Calculated properties

Formula & Space group & lab value & Theory & Calculated band gap [eV] \\
\hline
ordered Ti$_{0.5}$Zr$_{0.5}$O$_2$ & I-4m2 & Ti0.5Zr0.5O2 (alloy, Pbcn): band gap 3.65 eV (diffuse reflectance at room temperature) & HSE & 3.7 \\